r2SCAN meta-GGA gives MoO3 (P63) (biaxially strained by -1.2% in the (10-10) plane) (remark: without LO-TO splitting) a highest zone-center phonon frequency of 989 cm⁻¹. In experiments on unstrained MoO3 (Pnma), the highest zone-centre phonon is 996 cm⁻¹ (298 K, b_u Mo-O stretch, infrared).

optB88-vdW gives ZrAg2 (I4/mmm) a density of states within about 0.2 eV of the Fermi level of 0.580 states/eV per atom and a mean Fermi velocity of 2.412 10⁵ m/s.

HLE17 predicts that InAl2NP2 (Imm2) has a mean electron effective mass of 0.19 electron masses.

optB88-vdW gives ZrTiTe4 (P2/m) (-3% uniaxial strain along [001]) (remark: doubtful) a density of states within about 0.2 eV of the Fermi level of 0.385 states/eV per atom.

rVV10 gives SnIn4S7 (P-3m1) a bulk modulus of 43 GPa.

HSEsol gives ZrAuAl (P63mc) a volume of 18.2 Å³ per atom.

HSE06 hybrid DFT predicts that Gd3Cu2AgO6 (C2/m) has a longitudinal speed of sound in a polycrystal of 4.888 km/s, a transverse speed of sound in a polycrystal of 2.241 km/s and an elastic Debye temperature of 295.2 K.

DFT (PBEsol) gives CrPbS2 (R-3m) a density of 6.363 g/cm³, a mean distance to the nearest neighbour of 2.481 Å, a lattice constant a of 3.434 Å, a lattice constant c of 24.79 Å and a mean distance from the Pb site to its 2 nearest neighbours of 2.863 Å.

r2SCAN meta-GGA gives Pd4Cu (I4/mmm) (remark: without LO-TO splitting) a highest zone-center phonon frequency of 228 cm⁻¹.

r2SCAN meta-GGA predicts that antiperovskite Mg3NSb (with the lattice vectors of Mg3NBi) has a mean distance to the nearest neighbour of 2.375 Å and a mean distance from the Sb site to its 12 nearest neighbours of 3.102 Å.

r2SCAN+D3(BJ)-ATM gives RbMgInBr6 (P312) a formation energy of -1.66 eV per atom.

r2SCAN meta-GGA gives Mg2Sn2Se3Te (Cm) a hole mass (harmonic mean over directions) of 0.236 m_e.

DFT (PBEsol) gives delafossite CuGaO2 (R-3m) (remark: without LO-TO splitting) a highest zone-center phonon frequency of 712 cm⁻¹. In the lab, CuGaO2 (R-3m) shows a highest zone-centre phonon of 729 cm⁻¹ (rhombohedral delafossite, Raman spectroscopy).

DFT (PBEsol) predicts that MgScIrSi (F-43m) has a lowest optical phonon at the zone centre (negative if imaginary) of 150.7 cm⁻¹.

HSE12 gives Ba2PtO4 (Pbam) a calculated smallest direct gap of 2.980 eV.

DFT (PBEsol) gives LaRu2Ga2 (I4/mmm) a formation energy of -0.39 eV per atom.